With DFT (r2SCAN), we obtain for SrRuSi (P213) a volume of 22.6 Å³/atom. With DFT (r2SCAN), we obtain for Cu2CdO4 (I41/amd) a volume of 12.2 Å³/atom. Calculations on Hf4ReMnIr2 (R-3m) with DFT (r2SCAN) yield a volume of 16.9 Å³/atom. With rev-vdW-DF2, we obtain for ScInSe3 (Cmc21) a volume of 25.6 Å³/atom. With DFT (r2SCAN), we obtain for gadolinium aluminate perovskite (Pnma) a volume of 10.3 Å³/atom. Experimentally, GdAlO3 (Pnma) has a volume of 10.38 Å³/atom (295 K, diffraction). With DFT (r2SCAN), we obtain for BaCa(O2)2 (P4/mbm) a volume of 15.1 Å³/atom. With DFT (r2SCAN), we obtain for Ca2Ru2Al2B (I4/mmm) a volume of 19.4 Å³/atom. Calculations on Zr6Sn2C (P21/c) with DFT (r2SCAN) yield a volume of 21.4 Å³/atom. Calculations on La2Ni2Ga (Immm) with DFT (r2SCAN) yield a volume of 20.5 Å³/atom. Calculations on MgSbTe2I (P321) with rev-vdW-DF2 yield a volume of 33.5 Å³/atom. With hybrid DFT (HSE06), we obtain for ordered BeSe0.75S0.25 (Pmn21) a volume of 16.3 Å³/atom. With DFT (r2SCAN), we obtain for orthorhombic cobalt monophosphide a volume of 11.3 Å³/atom. Experiment gives it a volume of 11.66 Å³/atom (diffraction).